How well do first-principles methods describe C15 AmFe2?

Net moment: lab: 1.03 μB (saturation moment per atom, C15 Laves (MgCu2 type)); 1.04 μB (saturation moment per atom, cubic Laves phase (MgCu2 type), magnetization); 1.043 μB (saturation moment per atom, polycrystal, 4.2 K, Faraday magnetization up to 80 kOe) | calculated: r2SCAN 0.733 μB/atom